Simulation summary

## graphite (carbon) (space group P6$_3$/mmc)
r²SCAN+rVV10 results
volume per atom: 8.7 Å^3/atom
expt.: volume 8.82 Å³/atom (diffraction)

## potassium zinc hydride KZnH$_3$ (space group R3m)
DFT (r2SCAN) results
net spin moment: 0.00 Bohr magnetons per atom

## bismuth rhenium oxide Bi$_4$Re$_2$O$_{13}$ (space group P1)
r²SCAN+rVV10 results
ε(0): 47.1

## CaFe2O4-type strontium indate
DFT (r2SCAN) results
ΔH$_f$: -2.24 eV atom⁻¹

## yttrium osmium bromide Y$_2$OsBr$_2$ (space group R3m), nonmagnetic calculation
rev-vdW-DF2 results
ΔH$_f$: -0.94 eV atom⁻¹

## iron nitride Fe$_7$N (space group C2/m)
DFT (r2SCAN) results
ΔH$_f$: -0.03 eV atom⁻¹

## magnesium iodide (space group Pbcn), temperature: 300
Boltzmann equation in PET-OMAD, on a structure that the potential relaxed and DFT didn't results
coherence fraction κ$_C$/κ$_L$ at 300 K (MLIP, BTE): 16 %
relative contribution of four-phonon processes to the scattering of heat-carrying modes at 300 K, from the Boltzmann transport equation with a machine-learned potential: 17 %
mean free path above which phonons carry half of the heat at 300 K (Boltzmann transport, machine-learned potential): 8.5 nm

## fluorite-type mercuric fluoride
DFT (r2SCAN) results
ΔH$_f$: -1.61 eV atom⁻¹
expt.: formation enthalpy -422.6 kJ/mol, or -1.46 eV/atom (cubic, 298 K)